Calculations on cubic Ga$_3$Mg in Pm$\bar{3}$m, no. 221 with PET-OMAD-S (machine-learned potential) yield an atomic volume of 17.7 Å³/atom.
Calculations on a neutral interstitial oxygen atom (O$_{i}$) in orthorhombic Pd$_5$Si in Cmcm, no. 63 (36-atom cell, Pd-rich) with MACE-MPA-0 (machine-learned potential) yield an energy of formation of 0.49 eV.
With MS0, we obtain for substitutional lutetium on the molybdenum site (LuMo) in AlB2-type B$_2$Mo (5.56% Lu) a DOS near E$_F$ (about ±0.4 eV) of 0.461 states/eV per atom.
With DFT-HSE06, we obtain for substitutional antimony on the selenium site (SbSe) (site 2 of 2) in a sheet of ordered MoS$_{1.25}$Se$_{0.5}$Te$_{0.25}$ (1 in 8) (remark: doubtful) a valence band maximum below the vacuum level of 5.54 eV.
With HISS, we obtain for the (100) surface of Sc4SiPS2 in I-4m2 (7.9 Å film) an electron work function of 3.38 eV.
Calculations on Ti substituting for Ta in TaRhAl2 in P4/mmm (1 in 8) with DFT-HSE06 yield a ΔE$_{sub}$ of -0.40 eV.
Calculations on ReB2-type B$_2$Ru with MGGAC yield a calculated band-gap energy of 0.00 eV. In experiments on B2Ru (orthorhombic layered, puckered boron honeycomb, Pmmn), the band gap is 0 eV (metallic, no gap).
Calculations on the neutral aluminum vacancy (VAl) in cubic AlHfO$_6$Sr$_2$ in Fm$\bar{3}$m, no. 225 (40-atom cell, from the pure elements) with vdW-DF (remark: doubtful: it includes the strain energy of another functional's geometry) yield an energy of formation of 13.18 eV.
With PBEsol+D3(BJ)-ATM, we obtain for a (101) slab of U₂N₂Te in I4/mmm, no. 139 (11.0 Å thick film) an electron work function of 2.19 eV.
Calculations on the chalcopyrite AlLiTe$_2$ (110) surface (6.7 Å film) with PET-MAD-S 1.6+D3(BJ) (machine-learned potential) yield a specific surface energy of 0.51 J m⁻².
Calculations on ZnCd4Se2S3 in C2 with DFT-HSE06 yield an atomic volume of 25.6 Å³/atom.
Calculations on the monoclinic AlCa$_2$O$_6$Ta (010) surface in P2$_1$/c, no. 14 (5.4 Å film) with DFT-HSE06 yield a calculated direct band gap of 4.655 eV.
With DFT-r2SCAN, we obtain for the trigonal CN$_2$Nb$_2$Zr (10$\bar{1}$0) surface in P$\bar{3}$m1, no. 164 (8.2 Å film) an average nearest-neighbor distance ⟨d$_{NN}$⟩ of 2.100 Å, a distance between the top and bottom atomic planes of the slab of 6.840 Å and a closest atom–atom distance of 2.018 Å.
Calculations on hexagonal ordered TiIrSi$_{0.5}$Ge$_{0.5}$ in P$\bar{6}$m2, no. 187 with PET-MAD-S 1.6 (machine-learned potential) (remark: doubtful: the cell and its end members may not have kept one structure) yield a mixing energy relative to TiIrGe and TiIrSi in the P$\bar{6}$m2 structure of 7.825 meV per atom.
Calculations on the monoclinic Ag$_2$Ba$_2$Se$_5$Th (100) surface in C2/m, no. 12 (6.3 Å film) with DFT-HSE06 yield a calculated band-gap energy of 1.18 eV.
Calculations on a neutral Rh-on-V antisite in V2Rh9Al in P4/mmm (48-atom cell) with DFT-HSE06 yield a DOS near E$_F$ (about ±0.4 eV) of 0.550 states/eV per atom.